Calculated properties

- AuNaSe$_{2}$(100) surface (No. 14), 13.6 Å thick layer: MACE-MPA-0 (machine-learned potential) surface energy 0.26 J/m2
- chalcopyrite silver indium telluride, Fe$_{In}$, 1 out of 10: hybrid DFT (HSE06) (remark: doubtful) theoretical widest gap near the Fermi level 0.957 eV, theoretical gap between filled and empty levels 0.957 eV; vs observed: undoped AgInTe2 (I-42d): band gap 1.03 eV
- ZnMgSr$_{2}$, film, in (110) orientation,, ~14 Å thick, indexed on the ordered crystal's axes, outermost Zn replaced by Cd: DFT-PBEsol work function 2.83 eV
- AuGeP$_{2}$ (No. 122): DFT-PBEsol energy of formation -0.01 eV/atom
- Ni$_{2}$Co$_{3}$Ru$_{2}$ (No. 160): PET-OMat-S (machine-learned potential) shear modulus (Hill average) 109.5 GPa, Young's modulus (Hill average) 276.9 GPa, elastic constant C11 383.6 GPa, elastic constant C12 138.7 GPa, elastic constant C13 90.60 GPa, elastic constant C33 365.3 GPa
- TiRb$_{2}$Br$_{4}$I$_{2}$(010) surface (No. 12), 15.0 Å thick layer: N12-SX ionization energy 6.59 eV
- Nb$_{4}$SbSe$_{8}$(001) surface (No. 216), 10.6 Å thick layer: DFT (r2SCAN) mean distance to the nearest neighbour 2.576 Å, distance between the film's outermost nuclei 8.593 Å, shortest distance between two atoms 2.453 Å
- Sc2CuS2Te2O14 (P-1): DFT (r2SCAN) (remark: doubtful: a reported test of magnetic order or of stability may not show what is said of it) mean electron mass 3.48 m_e
- ThCs$_{2}$I$_{6}$(10$\bar{1}$0) surface (No. 164), 7.2 Å thick layer: hybrid DFT (HSE06) ionization energy 6.25 eV
- ULiBO$_{5}$ (No. 14), Va$_{O}^{×}$ (site 2 of 5), 32-atom supercell: TASK net spin moment of the cell 2 μB, largest spin moment on one atom 1.560 μB
- Ta2Nb2TiC5 (R3m), V substituting for Nb (site 2 of 2), 1 in 8: r2SCAN+SOC density of states within about 0.4 eV of the Fermi level 0.330 states/eV per atom
- Al$_{5}$Se$_{8}$(001) surface (No. 216), 15.6 Å thick layer: DFT (LDA) density of states within about 0.2 eV of the Fermi level 0.324 states/eV per atom
- MnTiSb(100) surface (No. 129), 4.1 Å thick layer: BLYP work function 3.40 eV
- La4Bi2AsN2 (C2/m): PET-OMat-S (machine-learned potential) lowest optical phonon at the zone centre (negative if imaginary) 31.33 cm⁻¹
- CdFrI$_{3}$(001) surface (No. 12), 18.2 Å thick layer: hybrid DFT (HSE06) mean distance to the nearest neighbour 3.027 Å, distance between the film's outermost nuclei 15.51 Å, shortest distance between two atoms 2.741 Å
- NbInS2 (P-6m2): OFR2 density of states within about 0.2 eV of the Fermi level 0.368 states/eV per atom, mean Fermi velocity 4.244 10⁵ m/s